Calculations on yttrium orthoaluminate (P3m1, #156) (-3% biaxial strain in the (0001) plane) with DFT-HSE06 yield a computed minimum direct band gap of 5.124 eV. With PBEsol+D3(BJ), we obtain for Hg2Mg4SeTe5 (P3m1, #156) (remark: doubtful: the gap is so narrow that the bands may be crossed or inverted) a computed minimum direct band gap of 0.046 eV. Calculations on Cd4SSe3 (R3m, #160) (+2% biaxial strain in the (0001) plane) with HISS yield a computed minimum direct band gap of 1.905 eV, an E_strained − E_unstrained of 6.595 meV per atom and a mean in-plane normal stress in the tension-positive convention of 1.887 GPa. Calculations on Ga2Al3P2Sb3 (R3m, #160) with DFT-HSE06 yield a computed minimum direct band gap of 0.996 eV. Calculations on Ge2BiSbSe5 (Cm, #8) (-0.5% uniaxial strain along [100]) with GW (G0W0 from HSE06) yield a computed minimum direct band gap of 0.551 eV. With DFT-HSE06, we obtain for ScAlN2 (Pmc21, #26) (+1.5% uniaxial strain along [010], other dimensions held) a computed minimum direct band gap of 3.300 eV. Calculations on PbAs2S4 (R-3m) with DFT-HSE06 yield a computed minimum direct band gap of 1.401 eV. With M06-SX, we obtain for Hg3ZnS3Se (P3m1) (on the lattice of Cd3ZnS3Se) a computed minimum direct band gap of 0.694 eV. Calculations on AgGaI4 (I-4) with GW (G0W0 from r²SCAN) yield a computed minimum direct band gap of 4.262 eV. With DFT-HSE06, we obtain for potassium niobate (R-3, #148) a computed minimum direct band gap of 5.597 eV. With DFT-HSE06, we obtain for TlInSeCl6 (I-4, #82) (-2.4% uniaxial strain along [001], other dimensions held) a computed minimum direct band gap of 3.062 eV. With TPSSh, we obtain for Al3PAsSb (Cm, #8) a computed minimum direct band gap of 1.473 eV. Calculations on Na2SrPbI6 (R3, #146) with DSH yield a computed minimum direct band gap of 5.236 eV. With rMS-RPBEl, we obtain for LiLuC2O6 (R-3, #148) a computed minimum direct band gap of 5.389 eV. Calculations on Cd2ZnTe3 (P3m1, #156) (+1% biaxial strain in the (0001) plane, other dimensions held) with DFT-HSE06 yield a computed minimum direct band gap of 1.499 eV, an E_strained − E_unstrained of 1.940 meV per atom and a mean in-plane normal stress in the tension-positive convention of 0.916 GPa. With DD-PBE0, we obtain for CdHgZn2Se4 (P3m1) (+2.25% shear strain between [11-20] and [1-100]) a computed minimum direct band gap of 0.908 eV. With DFT-r2SCAN, we obtain for half-Heusler LaPdBi a computed minimum direct band gap of 0.595 eV. Calculations on B3 magnesium sulfide with GW (G0W0 from PBE) yield a computed minimum direct band gap of 5.141 eV. Calculations on BeZnSeTe (P3m1, #156) (at 1.5 GPa) with DFT-HSE06 yield a computed minimum direct band gap of 2.376 eV. Calculations on CsRbAu2Te2Se4 (C2, #5) (+1% uniaxial strain along [100], other dimensions held) with DFT-PBEsol (remark: doubtful: two programs disagree under PBEsol) yield a computed minimum direct band gap of 0.869 eV. With DD-PBE0, we obtain for GaAsO3 (R3m) a computed minimum direct band gap of 5.898 eV. With WC, we obtain for BeZn3Te4 (P-43m, #215) (-1.5% biaxial strain in the (001) plane) a computed minimum direct band gap of 1.676 eV. With DD-RSH-CAM, we obtain for Zn3PCl2I (Pm, #6) a computed minimum direct band gap of 3.645 eV. With DFT (LDA), we obtain for beryllium oxide (P42/mnm, #136) a computed minimum direct band gap of 7.216 eV. As measured, BeO (wurtzite, P63mc) has a band gap of 10.6 eV.